compound, space group, system, theory, remark, result, expt.
tetragonal Ba2 O1 Te1, No. 129, "biaxially strained by -3% in the (001) plane, cell otherwise fixed", HSE06, -, theoretical band gap 2.54 eV, "Ba2 O1 Te1 (P4/nmm): optical gap = 2.93 eV (for light polarised perpendicular to c, at an unstated temperature, by optical absorption, on a thin flake of a single crystal)"
Zr2BiAs, R-3m, -, HSE06, -, theoretical band gap 0.00 eV, -
W4Te3Se5, Cm, -, PET-MAD-S 1.6+D3(BJ) (machine-learned potential), -, lowest optical phonon at the zone centre (negative if imaginary) 15.00 cm⁻¹, -
tetragonal Cl1 O4 Sb2 Sc1, No. 123, lattice parameters set to LuSb2O4Cl values, SevenNet-l3i5 (machine-learned potential), -, bulk modulus 72 GPa, -
trigonal Ba2 Fe3 O9 Sr1, No. 164, +1.5% [11-20]/[1-100] shear strain, HSE06, "doubtful: the cells may differ in a second way, such as a distortion that only some of them made, so their differences needn't come from the stated change", density of states within about 0.4 eV of the Fermi level 0.075 states/eV per atom; spin polarisation near the Fermi level 98.30 %; largest spin moment on one atom 3.635 μB, -
Ge3Si, P21/m, -2% biaxial strain in the (001) plane, LDA, -, "energy relative to the unstrained cell 10.41 meV/atom; mean in-plane stress, positive in tension -4.031 GPa", -
trigonal Ca1 I1 N1 Sr1, No. 164, -, r2SCAN, -, mean electron mass 0.70 m_e, -
monoclinic C12H8AgN5O3, No. 5, at p = 2 GPa, LDA, -, theoretical band gap 1.34 eV, -